KP (P212121): calculated and measured properties

Volume
- calculated, HSE06 hybrid DFT: 28.25 Å³/atom
- calculated, r2SCAN meta-GGA: 27.91 Å³/atom
- calculated, r2SCAN+rVV10: 27.2 Å³/atom
- calculated, PET-OMAD-S (machine-learned potential): 27.14 Å³/atom
- calculated, DFT (PBEsol): 27.28 Å³/atom
- lab: 27.59 Å³/atom (diffraction)